rhombohedral CaB2HfO6 (space group R-3c, no. 167) (-3.6% biaxial strain parallel to (0001), zero out-of-plane strain) was studied in TASK, where its calculated direct gap Eg,dir equals 6.691 eV.
rhombohedral CuYTe2 (space group R3m, no. 160) was studied in rev-vdW-DF2 (remark: doubtful: the gap is so narrow that the bands may be crossed or inverted), where its calculated direct gap Eg,dir equals 0.448 eV.
Within hybrid DFT (HSE06), CoAsS (space group P213) is found to have a calculated direct gap Eg,dir of 2.063 eV.
Within HSE12s, monoclinic RbTlCuAuI4 (space group C2, no. 5) (-1% [100] uniaxial strain) (remark: doubtful: the k-points may have missed a band edge, or a crossing of bands) is found to have a calculated direct gap Eg,dir of 3.853 eV.
rhombohedral Al7As4Sb3 (space group R3m, no. 160) was studied in HISS+SOC, where its calculated direct gap Eg,dir equals 1.337 eV.
Within r2SCANh, LiCaCO3F (space group P-6m2) is found to have a calculated direct gap Eg,dir of 5.387 eV.
Within DFT (r2SCAN), tetragonal K2AsF5 (space group I4mm, no. 107) is found to have a calculated direct gap Eg,dir of 5.854 eV.
Experimentally, unstrained V2O5 (Pmmn) has a smallest direct gap of 2.3 eV (powder, diffuse reflectance). α-V2O5 (space group Pmmn) (+0.75% shear strain between [010] and [100]) was studied in revM11, where its calculated direct gap Eg,dir equals 9.621 eV.